First-principles data

CsCl-type RuSi / PW91 (remark: without LO-TO splitting) / highest phonon wavenumber at q = 0 (without LO–TO splitting): 210 1/cm
ZnSnPAs [Pmm2] / revPBE+D3(BJ) (remark: without LO-TO splitting) / highest phonon wavenumber at q = 0 (without LO–TO splitting): 333 1/cm
ZrCu [Pm-3m] / DFT (PBEsol) (remark: without LO-TO splitting) / highest phonon wavenumber at q = 0 (without LO–TO splitting): 160 1/cm
In3GaSb2As2 [P-4m2] / PBE+D3 (remark: without LO-TO splitting) / highest phonon wavenumber at q = 0 (without LO–TO splitting): 233 1/cm
CoNi4Si10 [Immm] / PET-OMat-S (machine-learned potential) (remark: without LO-TO splitting) / highest phonon wavenumber at q = 0 (without LO–TO splitting): 394 1/cm
perovskite Ti3AlN, +3% uniaxial strain along [110], other dimensions held / DFT (PBE) (remark: without LO-TO splitting) / highest phonon wavenumber at q = 0 (without LO–TO splitting): 607 1/cm
Li2Pb [Fd-3m] / PET-OMat-S (machine-learned potential) (remark: without LO-TO splitting) / highest phonon wavenumber at q = 0 (without LO–TO splitting): 449 1/cm
ZrSiC2 [R3m] / SevenNet-l3i5 (machine-learned potential) (remark: without LO-TO splitting) / highest phonon wavenumber at q = 0 (without LO–TO splitting): 735 1/cm
GaInO3 [P63/mmc] / DFT (r2SCAN) (remark: without LO-TO splitting) / highest phonon wavenumber at q = 0 (without LO–TO splitting): 674 1/cm
GeS2, isolated sheet, +1.6% biaxial strain in its plane / SevenNet-l3i5 (machine-learned potential) (remark: without LO-TO splitting) / highest phonon wavenumber at q = 0 (without LO–TO splitting): 404 1/cm
Au3Cu3Sn5In [P3m1] / MACE-MPA-0 (machine-learned potential) (remark: without LO-TO splitting) / highest phonon wavenumber at q = 0 (without LO–TO splitting): 208 1/cm
TiZr2NbN4 [Cmmm] / PET-MAD-S 1.6 (machine-learned potential) (remark: without LO-TO splitting) / highest phonon wavenumber at q = 0 (without LO–TO splitting): 556 1/cm
CuBr2 [P-3m1] / vdW-DF (remark: without LO-TO splitting) / highest phonon wavenumber at q = 0 (without LO–TO splitting): 154 1/cm
beta-Si3N4 / DFT (PBE) (remark: without LO-TO splitting) / highest phonon wavenumber at q = 0 (without LO–TO splitting): 1028 1/cm; vs experimental value: highest zone-centre phonon = 1045 cm⁻¹ (beta, ceramic, 300 K, micro-Raman)
SrPbTiSnS6 [F-43m] / MACE-MPA-0 (machine-learned potential) (remark: without LO-TO splitting) / highest phonon wavenumber at q = 0 (without LO–TO splitting): 422 1/cm
high cristobalite (SiO2), +1.2% uniaxial strain along [111] / non-SCC DFTB (tight binding) (remark: without LO-TO splitting) / highest phonon wavenumber at q = 0 (without LO–TO splitting): 1269 1/cm; vs experimental value: unstrained SiO2 (P42/mnm): highest zone-centre phonon = 966.2 cm⁻¹ (Raman)
zinc-blende SiGe, -1.6% biaxial strain in the (110) plane / GFN1-xTB (tight binding) (remark: without LO-TO splitting) / highest phonon wavenumber at q = 0 (without LO–TO splitting): 352 1/cm; vs experimental value: Si0.5Ge0.5 (diamond-type random alloy, Fd-3m): highest zone-centre phonon = 490 cm⁻¹ (film, 300 K, Raman scattering)
GaSbSe2Te [R3m] / PET-OMAD-S+D3(BJ) (machine-learned potential) (remark: without LO-TO splitting) / highest phonon wavenumber at q = 0 (without LO–TO splitting): 217 1/cm
CuPt-ordered In2PAs, -1% uniaxial strain along [0001] / DFT (PBE) (remark: without LO-TO splitting) / highest phonon wavenumber at q = 0 (without LO–TO splitting): 294 1/cm
In2GaSbAs2 [Imm2] / DFT (PBEsol) (remark: without LO-TO splitting) / highest phonon wavenumber at q = 0 (without LO–TO splitting): 245 1/cm
B2 PdAl [Pm-3m], at 10 GPa / DFT (r2SCAN) (remark: without LO-TO splitting) / highest phonon wavenumber at q = 0 (without LO–TO splitting): 271 1/cm
ZrGeO4 [Cmmm] / DFT (r2SCAN) (remark: without LO-TO splitting) / highest phonon wavenumber at q = 0 (without LO–TO splitting): 805 1/cm; vs experimental value: ZrGeO4 (I41/a): highest zone-centre phonon = 802 cm⁻¹ (powder, Raman spectroscopy)
GaB3N2P2 [Pmm2] / PBE+D3(BJ) (remark: without LO-TO splitting) / highest phonon wavenumber at q = 0 (without LO–TO splitting): 1414 1/cm
tetragonal BiOCl [P4/nmm] / PBE+D3(BJ) (remark: without LO-TO splitting) / highest phonon wavenumber at q = 0 (without LO–TO splitting): 467 1/cm
Ga3B3N5As [Cm] / MACE-MPA-0 (machine-learned potential) (remark: without LO-TO splitting) / highest phonon wavenumber at q = 0 (without LO–TO splitting): 1187 1/cm
Sc3Y3AlN7 [Cm] / PET-MAD-S 1.6 (machine-learned potential) (remark: without LO-TO splitting) / highest phonon wavenumber at q = 0 (without LO–TO splitting): 645 1/cm
cubic ReO3, -1% uniaxial strain along [001] / DFT (PBEsol) (remark: without LO-TO splitting) / highest phonon wavenumber at q = 0 (without LO–TO splitting): 767 1/cm
A-La2O3, +1.5% biaxial strain in the (0001) plane / PBE+D3(BJ) (remark: without LO-TO splitting) / highest phonon wavenumber at q = 0 (without LO–TO splitting): 431 1/cm; vs experimental value: unstrained La2O3 (P-3m1): highest zone-centre phonon = 408 cm⁻¹ (single crystal, Raman spectroscopy)
rutile SnO2 [P42/mnm], at 4.5 GPa / rigid-ion Morse (force field) (remark: without LO-TO splitting) / highest phonon wavenumber at q = 0 (without LO–TO splitting): 885 1/cm; vs experimental value: SnO2 (rutile, P42/mnm) at ambient pressure: highest zone-centre phonon = 777 cm⁻¹ (single crystal, B2g mode)
GeSSe, isolated sheet, +3% biaxial strain in its plane / DFT (PBE) (remark: without LO-TO splitting) / highest phonon wavenumber at q = 0 (without LO–TO splitting): 343 1/cm
WTaS4 [P-6m2] / PBE+D3(BJ) (remark: without LO-TO splitting) / highest phonon wavenumber at q = 0 (without LO–TO splitting): 418 1/cm
TiN, +1% uniaxial strain along [110], other dimensions held / MEAM (force field) (remark: without LO-TO splitting) / highest phonon wavenumber at q = 0 (without LO–TO splitting): 548 1/cm